Computed values

With HSE06 hybrid DFT, we obtain for Rb2AuF (R-3m) a computed minimum direct energy gap of 3.128 eV.

Measurements on AgCNS (C2/c) find a formation enthalpy of 88 kJ/mol (298 K). Calculations on monoclinic AgCNS with WC (remark: doubtful: it includes the strain energy of another functional's geometry) yield a formation energy from the elements of 0.29 eV atom⁻¹.

With BLYP, we obtain for Pt5SiP (P4/mmm) a formation energy from the elements of -0.19 eV atom⁻¹.

Calculations on HgSnS (P3m1) with GGA-PBEsol yield a compression modulus of 26 GPa.

Calculations on YPdP (F-43m) with rSCAN yield a computed band gap of 0.68 eV.

With r2SCAN meta-GGA, we obtain for YNaSTe (R3m) a lowest zone-centre optic mode frequency (negative when imaginary) of 83.31 cm⁻¹.

Calculations on Ga4CN2O (I-42m) with r2SCAN meta-GGA (remark: without LO-TO splitting) yield a highest-frequency Γ mode without LO–TO splitting of 781 cm⁻¹.

Calculations on ordered Cd0.8Zn0.2Te (I-4m2) with PET-OMat-S+D3(BJ) (machine-learned potential) yield a formation energy from the elements of -0.35 eV atom⁻¹.

With r²SCAN+SOC, we obtain for Cs3F2Br (P-3m1) an effective mass of electrons of 0.42 m₀.

Calculations on Zn2Y6Ga3Si (I4mm) with r2SCAN meta-GGA yield a formation energy from the elements of -0.57 eV atom⁻¹.

With GGA-PBEsol, we obtain for Pb3Se2Te (P21/m) a cell volume per atom of 30.0 Å3/atom.

With MACE-MPA-0+D3(BJ) (machine-learned potential), we obtain for La2ScSbTe6 (Cm) a formation energy from the elements of -1.02 eV atom⁻¹.